{"compound": "GeZnTe2", "space_group": "R-3m", "method": "SevenNet-0 (machine-learned potential)", "volume [Å³/atom]": 25.6}
{"compound": "Lu3NiGa5", "space_group": "P-62m", "system": "+1% [0001] uniaxial strain", "method": "MS2", "volume [Å³/atom]": 17.7}
{"compound": "Sc3CdC", "space_group": "Pm-3m", "method": "DFT-PBE", "volume [Å³/atom]": 19.1}
{"compound": "AlBN2", "space_group": "P-6m2", "method": "DFT (LDA)", "volume [Å³/atom]": 12.9}
{"compound": "zinc-blende GaAs", "space_group": "F-43m", "method": "r²SCAN+D3(BJ)", "volume [Å³/atom]": 22.6, "measured": "volume 22.59 Å³/atom (diffraction)"}
{"compound": "HfSnS2Se2", "space_group": "P3m1", "system": "at 4 GPa", "method": "optB88-vdW", "volume [Å³/atom]": 22.8}
{"compound": "Rb2CaH2Cl2", "space_group": "P4/mmm", "method": "PBE+D3(BJ)", "volume [Å³/atom]": 27.8}
{"compound": "SiGe", "space_group": "P63mc", "system": "biaxially strained by -3% in the (0001) plane", "method": "Tersoff (force field)", "volume [Å³/atom]": 20.3}
{"compound": "SrPbHf2O6", "space_group": "P4/mmm", "method": "DFT-PBEsol", "volume [Å³/atom]": 13.8}
{"compound": "ScB3N4", "space_group": "Pmm2", "method": "PBE+D3(BJ)", "volume [Å³/atom]": 10.0}
{"compound": "Fe2Co3Ni3", "space_group": "P-4m2", "system": "-1.6% biaxial strain in the (001) plane", "method": "DFT-PBEsol", "volume [Å³/atom]": 10.4}
{"compound": "rhombohedral neodymium oxyfluoride", "system": "biaxially strained by -3% in the (0001) plane", "method": "DFT-PBEsol", "volume [Å³/atom]": 13.9, "measured": "unstrained NdOF (R-3m): volume 14.74 Å³/atom (diffraction)"}
{"compound": "InGaSbAs", "space_group": "R3m", "method": "PET-MAD-S 1.6 (machine-learned potential)", "volume [Å³/atom]": 28.8}
{"compound": "ZrMoN2", "space_group": "P-3m1", "system": "+1% biaxial strain in the (11-20) plane", "method": "DFT-PBE", "volume [Å³/atom]": 11.3}
{"compound": "Hf2ZrTiO8", "space_group": "C2/m", "system": "biaxially strained by -2.25% in the (001) plane", "method": "PET-OMAD-S+D3(BJ) (machine-learned potential)", "volume [Å³/atom]": 11.5}
{"compound": "K2ClBr", "space_group": "R-3m", "method": "DFT-PBEsol", "volume [Å³/atom]": 32.4}